formula  space group  case  method  result  expt.
K2TaCl6 (potassium hexachlorotantalate(IV))  Fm-3m  (110) plane strained biaxially by -1%  r²SCAN  volume 26.4 Å³/atom  unstrained K2TaCl6 (Fm-3m): volume 27.72 Å³/atom (293 K, diffraction)
Mo2RhNi  Pmmn  +2.25% biaxial strain in the (001) plane  r²SCAN  volume 14.1 Å³/atom  -
Co-Fe compound CoFe  R-3m  -  PBEsol  energy of formation 0.08 eV/atom  -
Cu2CdSiSe4  I-42m  -  r²SCAN  hole mass (harmonic mean over directions) 0.332 m_e  -
Os-Ni-Cu compound OsNi6Cu  P4/mmm  -  HSE12  calculated band gap 0.00 eV  -
RuSb4 (ruthenium antimonide)  C2221  -  r²SCAN  mean electron mass 0.34 m_e  -
Ca-Cu-Ga compound CaCuGa6  P4/mmm  pressure: 5 GPa  SevenNet-l3i5 (machine-learned potential)  volume 17.8 Å³/atom  -
Mg2MnCl6 (magnesium manganese chloride)  C2/m  FM ordering  HSE06  calculated band gap 4.89 eV  -